Computed values

[DFT (PBEsol)] rock-salt lithium chloride: a-axis length = 5.064 Å, mass density = 2.169 g/cm3, nearest-neighbor distance averaged over all atoms = 2.532 Å, shortest interatomic distance d_min = 2.532 Å [observed: a = 5.13 Å (cF8), density = 2.068 g/cm³ (single crystal, 295 K)]
[r2SCAN meta-GGA] monoclinic AlGa2In2P5 (No. 8), selenium replacing phosphorus (next to 1 Al and 3 Ga), 1 in every 15 substituted: a-axis length = 13.20 Å, b = 4.025 Å, unit-cell edge length c = 9.774 Å, ⟨dNN⟩ (dopant site, 4-fold coordination) = 2.566 Å, relative change in volume per atom = 1.324 %
[r2SCAN meta-GGA] rhombohedral ZrTiCN (No. 160), boron replacing carbon, 1 in every 7 substituted: a-axis length = 3.178 Å, unit-cell edge length c = 15.55 Å, ⟨dNN⟩ (dopant site, 6-fold coordination) = 2.266 Å, relative change in volume per atom = 0.840 %
[DFT (PBEsol)] FeB-type titanium monosilicide: a-axis length = 6.455 Å, b = 3.622 Å, unit-cell edge length c = 4.963 Å, mass density = 4.348 g/cm3, nearest-neighbor distance averaged over all atoms = 2.468 Å, shortest interatomic distance d_min = 2.391 Å [observed: a = 6.55, b = 3.64, c = 4.99 Å (published cell of synthetic TiSi, on the paper's own axes), density = 4.21 g/cm³ (X-ray)]
[PBE+D3(BJ)] 6H-lead diiodide: a-axis length = 4.555 Å, unit-cell edge length c = 20.99 Å, mass density = 6.088 g/cm3, nearest-neighbor distance averaged over all atoms = 3.239 Å, avg. interlayer spacing = 6.998 Å [observed: a = 4.557 Å (10-layer polytype, X-ray diffraction); PbI2 (P-3m1): density = 6.16 g/cm³ (specific gravity)]
[DFT (PBEsol)] W4Ag (I4/mmm), Au substituting for Ag, 1 in 5: a-axis length = 3.225 Å, unit-cell edge length c = 15.37 Å, ⟨dNN⟩ (dopant site, 14-fold coordination) = 2.960 Å, relative change in volume per atom = 0.076 %
[PBE+D3(BJ)] hexagonal HfW2TaSe8 (No. 187), phosphorus replacing selenium (site 2 of 4), 12.5% P doping: a-axis length = 3.343 Å, unit-cell edge length c = 25.55 Å, ⟨dNN⟩ (dopant site, 3-fold coordination) = 2.647 Å, relative change in volume per atom = -2.819 %
[PBE+D3(BJ)] trigonal Hf3S4Se2 (No. 164): a-axis length = 3.643 Å, unit-cell edge length c = 17.56 Å